First-principles data

zinc-blende GaN (F-43m); GW (G₀W₀@PBE); theoretical electronic band gap 2.90 eV [experiment: band gap = 3.3 eV (cubic)]
HfTiInGa intermetallic (P4mm); DFT (LDA); theoretical electronic band gap 0.00 eV
BaAu2Ga2 intermetallic (P4/nmm); DFT-HSE06; theoretical electronic band gap 0.00 eV
cesium lanthanum sulfide (CsLaS2) (R-3m); B1WC; theoretical electronic band gap 3.35 eV
rubidium potassium silver phosphide (RbKAgP) (Ama2); DFT-HSE06; theoretical electronic band gap 1.87 eV
CsCN (R3m); DFT-HSE06; theoretical electronic band gap 6.26 eV
Ni2CuAl3 (Cmmm); SOGGA; theoretical electronic band gap 0.00 eV
V4MoWMnFe (Pm), (2,2) superlattice; DFT-PBEsol; theoretical electronic band gap 0.00 eV
Sc4AuCu2Cd intermetallic (R-3m); DFT-HSE06; theoretical electronic band gap 0.00 eV
VPt (P4/mmm); TM; theoretical electronic band gap 0.00 eV
SnSeS (P-3m1), (2,2) superlattice; DFT (LDA); theoretical electronic band gap 0.50 eV [experiment: SnSeS (alloy, P-3m1): band gap = 1.59 eV (nanostructure, diffuse reflectance)]
Co4Fe intermetallic (R-3m); DFT-HSE06; theoretical electronic band gap 0.00 eV
InGaSSe2, sheet; sX-LDA; theoretical electronic band gap 1.07 eV
TaPtSe3Te (P3m1); HSE06+D3(BJ); theoretical electronic band gap 0.00 eV
calcium manganese oxide (CaMnO2) (P4/mmm), (1,1) superlattice; TASK (remark: not the ground state); theoretical electronic band gap 1.50 eV
barium silver bismuth antimonide (Ba2Ag2BiSb) (P-6m2), (1,1) superlattice; DFT-PBEsol; theoretical electronic band gap 0.00 eV
lithium calcium copper oxide (LiCa2CuO4) (P4/mmm); PBEsol+DMFT; theoretical electronic band gap 1.50 eV
Cu5Au5Sn2 (P21), 2 + 2 superlattice; OFR2; theoretical electronic band gap 0.00 eV
sodium silver cadmium sulfide (NaAgCdS2) (P3m1); DFT-HSE06; theoretical electronic band gap 0.92 eV
silver indium sulfide (AgInS2) (R3m); AM05; theoretical electronic band gap 0.00 eV [experiment: AgInS2 (chalcopyrite, I-42d): band gap = 1.9 eV]
In2SbAs (P4/nmm), (2,2) superlattice; DFT-HSE06; theoretical electronic band gap 0.00 eV [experiment: InAs0.50Sb0.50 (alloy, zinc blende, F-43m): band gap = 0.11 eV (film, 5 K, magneto-infrared transmission)]
AgAu intermetallic (P4/mmm), (3,3) superlattice; DFT-PBEsol; theoretical electronic band gap 0.00 eV
BaSrPb4 (P2/m), 1 + 1 superlattice; DFT-r2SCAN; theoretical electronic band gap 0.00 eV
NbRu2Al intermetallic (P4/mmm); DFT-HSE06; theoretical electronic band gap 0.00 eV